Calculated properties

Compound, Space group, System, lab value, Theory, Remark, Result
W3MoSe8, Imm2, "neutral Se vacancy (site 2 of 4), 24-atom cell", -, r²SCAN0, -, theoretical maximum gap around the Fermi energy 1.852 eV; theoretical gap between the highest occupied and lowest unoccupied levels 1.852 eV
Al2GaInN4, No. 6, -, -, HSE06@PBE, -, theoretical maximum gap around the Fermi energy 3.063 eV; theoretical gap between the highest occupied and lowest unoccupied levels 3.063 eV
Al3InO6, No. 146, -, -, rVV10, -, theoretical maximum gap around the Fermi energy 3.474 eV; theoretical gap between the highest occupied and lowest unoccupied levels 3.474 eV
GeSi, No. 156, "As_Ge defect (site 5 of 6), 1 of 18 replaced", "Si0.5Ge0.5 (alloy, amorphous): optical gap = 1.43 eV (film, hydrogenated a-Si,Ge:H, about 50 at.% Ge, magnetron sputtered, Tauc plot)", PBE, -, theoretical maximum gap around the Fermi energy 0.344 eV; theoretical gap between the highest occupied and lowest unoccupied levels 0.000 eV
AlAs4Ga3, No. 23, +0.5% biaxial strain in the (100) plane, "Ga0.75Al0.25As (alloy, F-43m): band gap = 1.81 eV (film, 300 K, direct, reflectivity)", PBEsol, -, theoretical maximum gap around the Fermi energy 0.670 eV; theoretical gap between the highest occupied and lowest unoccupied levels 0.670 eV
AlP, No. 44, "Se_P defect, -1% biaxial strain in the (110) plane, 1/16 doping", "undoped AlP (F-43m): band gap = 2.5 eV (4 K, excitonic edge of the indirect gap)", vdW-DF2, -, theoretical maximum gap around the Fermi energy 1.645 eV; theoretical gap between the highest occupied and lowest unoccupied levels 0.000 eV
SSe3Zr2, No. 8, "neutral Se_S defect, calculated in a cell of 36 atoms", -, r²SCAN+rVV10, -, theoretical maximum gap around the Fermi energy 0.669 eV; theoretical gap between the highest occupied and lowest unoccupied levels 0.669 eV
Ge3N4, No. 159, -, -, HSE06@PBE, -, theoretical maximum gap around the Fermi energy 3.718 eV; theoretical gap between the highest occupied and lowest unoccupied levels 3.718 eV
GeO4Si, No. 65, "neutral V_O defect (next to 2 Ge and 1 Si), calculated in a cell of 24 atoms", -, HSE06@PBE, -, theoretical maximum gap around the Fermi energy 3.191 eV; theoretical gap between the highest occupied and lowest unoccupied levels 3.191 eV
BaPbTi2O6, Imm2, "Fe substituting for Ti, 12.5% Fe", -, PBEsol+U, doubtful, theoretical maximum gap around the Fermi energy 1.444 eV
Ga2S2Te, No. 109, "neutral V_S defect, calculated in a cell of 30 atoms", -, HSE06@PBE, -, theoretical maximum gap around the Fermi energy 2.308 eV; theoretical gap between the highest occupied and lowest unoccupied levels 2.308 eV
AlAsGa4P4, No. 8, "Si_Ga defect (site 1 of 4), 1 of 12 replaced", -, WC, -, theoretical maximum gap around the Fermi energy 0.953 eV; theoretical gap between the highest occupied and lowest unoccupied levels 0.000 eV